Calculated properties

orthorhombic Hf₂KO₆Sc in Amm2 / DFT-r2SCAN (remark: doubtful) / mean electron effective mass: 2.10 electron masses
rhombohedral KS₂Sb in R3̄m / DFT-PBE / mean electron effective mass: 0.25 electron masses
tetragonal HfO₉Pb₃Sn₂ in P4/mmm / DFT-PBE / hole mass (harmonic mean over directions): 1.636 m_e
paraelectric LiNbO₃ in R3̄c, 3 GPa / DFT-PBEsol / volume: 10.4 Å³ per atom [lab value: LiNbO3 (R-3c) at ambient pressure: volume 10.29 Å³/atom (diffraction)]
α-quartz O₂Si, -1.5% biaxial strain parallel to (112̄0) / DFT-PBEsol / volume: 12.4 Å³ per atom [lab value: unstrained O2Si (P3121): volume 12.58 Å³/atom (diffraction)]
rhombohedral MgPbSSe in R3m / SevenNet-0 (machine-learned potential) / lowest optical phonon at the zone centre (negative if imaginary): 64.68 cm⁻¹
tetragonal HfNbO₆Pb₂ in P4/mmm, +1.5% equibiaxial strain in (001), other strain components zero / DFT-PBEsol / mean distance to the nearest neighbour: 2.213 Å / shortest distance from Hf to its first shell of neighbours: 2.066 Å / longest distance from Hf to its first shell of neighbours: 2.077 Å
tetragonal NbRu₆Ta in P4/mmm, -1.6% biaxial strain parallel to (001) / DFT (LDA) (remark: doubtful) / energy relative to the unstrained cell: 9.954 meV/atom
tetragonal CdO₂Sn in P4mm / SCAN / theoretical smallest direct gap: 1.431 eV
monoclinic GeSi₇ in Cm, initialized in the P1 phase / GW (G0W0 from PBEsol) / theoretical smallest direct gap: 1.309 eV
orthorhombic Al₂As₂In₃Sb₃ in Imm2, -0.75% biaxial strain parallel to (001) / DFT-PBE / volume: 30.7 Å³ per atom
orthorhombic Co₅Ru in Amm2, +1.5% biaxial strain parallel to (100) / SevenNet-l3i5 (machine-learned potential) / energy relative to the unstrained cell: 6.132 meV/atom / mean in-plane stress, positive in tension: 5.516 GPa
tetragonal Ag₂LaLi in P4/mmm, uniaxially strained by +1.6% along [110] / DFT-PBEsol / volume: 22.4 Å³ per atom
SSb₈Se₆Te₅, 2D form, +2% in-plane biaxial strain / DFT (LDA) (remark: doubtful) / hole mass (harmonic mean over directions): 0.269 m_e
Al4SeS3 in Pm / PET-OMat-S (machine-learned potential) / bulk modulus: 31 GPa
monoclinic HNaO, -1% biaxial strain parallel to (001) / DFT-r2SCAN / lowest optical phonon at the zone centre (negative if imaginary): -265.1 cm⁻¹ / mean electronic relative permittivity: 2.239 / long-wavelength refractive index (mean over directions): 1.496 [lab value: unstrained HNaO (orthorhombic, Cmcm): refractive index 1.47 (at 589 nm, middle principal value)]
rhombohedral Co₃PtS₂Si in R3̄m, 20 GPa / DFT-PBEsol / volume: 11.8 Å³ per atom
trigonal N₆Nb₂Ta₃V in P3 / r2SCAN+SOC / density of states within about 0.4 eV of the Fermi level: 0.138 states/eV per atom
tetragonal GeHf₂O₈Si in I4̄ / rSCAN / theoretical band gap: 5.27 eV
hcp Ir in P63/mmc, +2% biaxial strain in the (0001) plane, other dimensions held / DFT-r2SCAN / density of states within about 0.2 eV of the Fermi level: 1.269 states/eV per atom / energy relative to the unstrained cell: 28.27 meV/atom / mean in-plane stress, positive in tension: 15.08 GPa
trigonal GeSi₃ in P3m1, 0.5 GPa / DFT-PBEsol (remark: doubtful: the gap is so narrow that the bands may be inverted) / hole mass (harmonic mean over directions): 0.203 m_e
hexagonal MoSSe in P6̄m2, +2% biaxial strain parallel to (0001) / PBE+D3(BJ) (remark: doubtful) / mean electronic relative permittivity: 14.08
InN / DFT-PBEsol / volume: 15.4 Å³ per atom [lab value: volume 15.39 Å³/atom (diffraction)]
tetragonal HfO₈Si₂Zr in I4̄m2 / DFT-PBE / hole mass (harmonic mean over directions): 2.371 m_e